When tetragonal zirconium oxide sulfide is calculated with r²SCAN, the volume is 13.8 A^3/atom. In experiments on ZrOS (P213), the volume is 15.40 Å³/atom (diffraction).

We ran r2SCAN+rVV10 on ZnAu₂BrCl₃ (Ima2) and found that its net magnetization is 0.00 Bohr magnetons per atom.

When PdPtP4 (P-1) is calculated with r²SCAN, the net magnetization is 0.00 Bohr magnetons per atom.

We ran r2SCAN+rVV10 on NbO₂Cl (niobium dioxychloride) (P2₁/m) and found that its static relative permittivity is 11.6.